## TiVMn4 (space group #164)
SevenNet-0 (machine-learned potential) results
bulk modulus: 229 GPa

## Fe2PtCo3Ir2 (space group #47)
DFT-LDA results
density of states within about 0.2 eV of the Fermi level: 1.419 states/eV per atom
spin polarisation near the Fermi level: 9.16 %
largest spin moment on one atom: 2.218 μB

## La4NbZrO10 (space group #38)
MACE-MPA-0 (machine-learned potential) results
volume: 17.7 Å³/atom

## 6H-ZnS (space group #186)
PET-OMat-S (machine-learned potential) results
volume: 20.2 Å³/atom
measured: ZnS (8-layer polytype, P63mc): volume = 19.71 Å³/atom (diffraction)

## CeN (space group Fm-3m), -1% biaxial strain in the (111) plane
DFT-LDA results
density of states within about 0.2 eV of the Fermi level: 1.331 states/eV per atom
mean Fermi velocity: 2.157 10⁵ m/s

## TiNiAl6 (space group C2/m), at 2.5 GPa
r2SCAN+rVV10 results
density of states within about 0.2 eV of the Fermi level: 0.371 states/eV per atom

## NiSi (space group #15)
GGA-PBEsol results
formation energy: -0.42 eV/atom
measured: NiSi (Pnma): formation enthalpy = -89.6 kJ/mol (298 K)

## CsCl-type CoFe, -0.8% uniaxial strain along [001]
GGA-PBEsol results
orbital moment of the most magnetic element: 0.054 μB
energy relative to the unstrained cell: 0.435 meV/atom
uniaxial stress, positive in tension: -1.414 GPa

## C2H7ClN4O5 (space group #14), at 6 GPa
PET-OMat-S+D3(BJ) (machine-learned potential) results
lowest optical phonon at the zone centre (negative if imaginary): 69.22 cm⁻¹

## CsRb2RhO4 (space group #119)
WC results
net magnetic moment: 0.25 μB/atom

## CrV2WN4 (space group #187)
r2SCAN meta-GGA results
lattice constant a: 2.775 Å
lattice constant c: 10.67 Å
density: 9.185 g/cm³
mean distance to the nearest neighbour: 2.074 Å
shortest distance from V to its first shell of neighbours: 2.049 Å
longest distance from V to its first shell of neighbours: 2.105 Å

## H4MnNBr3 (space group #173), on the lattice of H4FeNBr3
HSE06 hybrid DFT results
calculated band gap: 3.64 eV